Ce3FeInS7 (P63): calculated and measured properties

Volume. Measurements give 22.76 Å³/atom (173 K, diffraction). Calculations give 23.11 Å³/atom with DFT-r2SCAN.